| compound | space group | method | remark | volume [Å³/atom] | experiment |
|---|---|---|---|---|---|
| cesium hexachlorotantalate | C2/m | MACE-MPA-0 (machine-learned potential) | - | 36 | - |
| Sn3Sb6Te7Se5 | P1 | rev-vdW-DF2 | - | 30 | - |
| roterbärite (BiCuPdSe3) | - | r²SCAN | - | 23 | volume 22.66 Å³/atom (diffraction) |
| S3SnZr | Pnma | PET-OMAD-S (machine-learned potential) | - | 23 | volume 23.63 Å³/atom (295 K, diffraction) |
| Au5Co2Fe2Ni3 | Cm | EAM (force field) | - | 14 | - |
| AsAuN2V4 | P-6m2 | r²SCAN | - | 12 | - |
| HgRb | P-1 | PET-MAD-S 1.6 (machine-learned potential) | - | 42 | - |
| GeLaNRu2 | Cmcm | PBEsol | - | 16 | - |
| AlAsGa4Sb4 | Cm | PBEsol | - | 28 | - |
| C2CoFe3Mn2Sc2 | Fmmm | r²SCAN | doubtful | 12 | - |
| AlMn2Mo | Fm-3m | PBEsol | - | 12 | - |
| In2N2ScY5 | I4/mmm | PBEsol | - | 21 | - |